Calculated properties

Q: What does PBE+D3(BJ) give for an ultrathin sheet of ordered InTe0.5Se0.5 [R3m] (thickness 1 layer)?
A: The cleavage energy is 0.31 J/m2.

Q: What does r2SCAN give for a neutral Hf vacancy (site 3 of 3) in Hf2TaNbC4 [C2/m] (32-atom cell)?
A: The density of states within about 0.4 eV of the Fermi level is 0.209 states/eV per atom.

Q: What does PBEsol give for AlB2-type yttrium diboride?
A: The density of states within about 0.2 eV of the Fermi level is 0.326 states/eV per atom and the mean Fermi velocity is 6.103 10⁵ m/s.

Q: What does PBE give for the (010) surface plane of In3AsSb2 [Imm2] (film thickness 6.8 Å)?
A: The ionization energy is 4.72 eV.

Task: estimate the LAK result for zincblende Si0.5Ge0.5.
Answer: highest zone-centre vibration of the computed cell 411.6 cm⁻¹

Task: estimate the PBEsol result for ordered CaSi0.25Ge1.75 [R3m].
Answer: density of states within about 0.4 eV of the Fermi level 0.236 states/eV per atom and energy of mixing from CaSi2 and CaGe2 in the R-3m structure 3.919 meV/atom

Q: What does PBE give for a neutral Ru monovacancy (V(Ru)) in BiRuO3 [R3c] (vs. pure elements, 30 atoms/cell) (remark: doubtful: it includes the strain energy of another functional's geometry)?
A: The defect formation energy is -0.31 eV.

Experiment gives the (100) surface of Ga2O3 (C2/m) an electron affinity of 4 eV (single crystal, (100) face, photoemission spectroscopy).
Q: What does PBEsol give for the (100) surface plane of β-gallium sesquioxide (film thickness 11.9 Å)?
A: The electron affinity is 4.88 eV.

Task: estimate the PBE+D3(BJ) result for an ultrathin sheet of rhombohedral bismuth(III) iodide (4-layer stack).
Answer: electron affinity 3.95 eV

Task: estimate the optB88-vdW result for CdI2-type palladium ditelluride.
Answer: density of states within about 0.2 eV of the Fermi level 0.481 states/eV per atom

Q: What does PBEsol give for a neutral Ge-on-Si antisite (next to 2 Ge and 2 Si) in Ge3Si5 [Pmm2] (under +1.5% of biaxial strain in the (001) plane, 32-atom cell)?
A: The mean outward shift of the defect site's first shell of neighbours is 0.040 Å and the largest shift of a host atom is 0.040 Å.

Task: estimate the r²SCAN+rVV10 result for an ultrathin sheet of ZrSnS4 [P2/m] (2-layer stack).
Answer: ionization energy 6.93 eV